Computed values

r2SCAN+rVV10 gives Sn2SeCl2 (#164) an atomic volume of 28.3 A^3/atom.
hybrid DFT (HSE06) predicts that Al2MgAs2 (#166) has an atomic volume of 21.4 A^3/atom.
r2SCAN+D4 gives ZnLa2O2I4 (#115) an atomic volume of 30.1 A^3/atom.
DFT (r2SCAN) gives Ru2TaTi (#166) an atomic volume of 15.1 A^3/atom.
r2SCAN+rVV10 gives Cs2Al2O5 (#12) an atomic volume of 16.9 A^3/atom.
r2SCAN+rVV10 predicts that MgRbCl3 (#194) has an atomic volume of 25.7 A^3/atom.
Experimentally, As2S3 (P21/c) has a volume of 23.38 Å³/atom (diffraction). r2SCAN+rVV10 predicts that As2S3 (#4) has an atomic volume of 25.0 A^3/atom.
DFT (r2SCAN) gives polar OsLiO3 an atomic volume of 9.8 A^3/atom.
DFT (r2SCAN) predicts that Hf3H2F10 (#2) has an atomic volume of 11.8 A^3/atom.
optB86b-vdW gives SnGeF4 (#13) an atomic volume of 16.8 A^3/atom.
In the lab, AgSrAs (P63/mmc) shows a volume of 24.55 Å³/atom (diffraction). DFT (r2SCAN) predicts that AgSrAs (#194) has an atomic volume of 24.9 A^3/atom.
DFT (r2SCAN) gives La2Au2Cd (P4/mbm) an atomic volume of 26.7 A^3/atom.
DFT (r2SCAN) gives IrCaLiH6 (#160) an atomic volume of 11.6 A^3/atom.
DFT (r2SCAN) gives AuMgGe (#216) an atomic volume of 19.8 A^3/atom.
r2SCAN+rVV10 gives K4BaP2 (R3m) an atomic volume of 33.3 A^3/atom.
Experimentally, Li2Sb (P-62c) has a volume of 19.83 Å³/atom (diffraction). DFT (r2SCAN) gives Li2Sb (#59) an atomic volume of 19.6 A^3/atom.